Simulation summary

TaHfC2 (space group P4/mmm); GGA-PBE; ΔE_f: -0.85 eV atom⁻¹
MoTiN2 (space group P4/mmm); r2SCAN meta-GGA; ΔE_f: -1.05 eV atom⁻¹
Cs3TaNb2O9 (space group Cmmm); GGA-PBE (remark: doubtful: it includes the strain energy of another functional's geometry); ΔE_f: -2.27 eV atom⁻¹
ZnCdMg2O4 (space group P4mm); GGA-PBE; ΔE_f: -1.86 eV atom⁻¹
HfAl4GeSi2O14 (space group Cm); r2SCAN meta-GGA; ΔE_f: -3.07 eV atom⁻¹
B2NP (space group C2/m); DFT-LDA; ΔE_f: -0.38 eV atom⁻¹
NbWAl10 (space group P312); GGA-PBE; ΔE_f: -0.19 eV atom⁻¹
VNbZr2Si4 (space group Pmmm); DFT-LDA (remark: doubtful: it includes the strain energy of another functional's geometry); ΔE_f: -0.41 eV atom⁻¹
SnSi5Ge6 (space group Cm); LAK (remark: doubtful: it includes the strain energy of another functional's geometry); ΔE_f: 0.08 eV atom⁻¹
SnHf3O8 (space group P-4m2); SCAN (remark: doubtful: it includes the strain energy of another functional's geometry); ΔE_f: -3.34 eV atom⁻¹
Ti4CN3 (space group Cmmm); DFT-LDA; ΔE_f: -1.88 eV atom⁻¹
GaIn3O6 (space group R32); r2SCAN+D3(BJ)-ATM; ΔE_f: -1.88 eV atom⁻¹
cubic perovskite NbNaO3; r2SCAN meta-GGA (remark: doubtful: it includes the strain energy of another functional's geometry); ΔE_f: -2.73 eV atom⁻¹ [measured: NbNaO3 (orthorhombic perovskite, Pbcm): formation enthalpy -1299 kJ/mol (powder, 298 K, oxide melt solution calorimetry with thermochemical cycle)]
Ti2BiNaO6 (space group P4/mmm); vdW-DF-C09; ΔE_f: -2.67 eV atom⁻¹
ZnGeO2 (space group Cm); rev-vdW-DF2; ΔE_f: -1.28 eV atom⁻¹
Pd2CoFe (space group Fm-3m); GGA-PBE (remark: doubtful: it includes the strain energy of another functional's geometry); ΔE_f: 0.14 eV atom⁻¹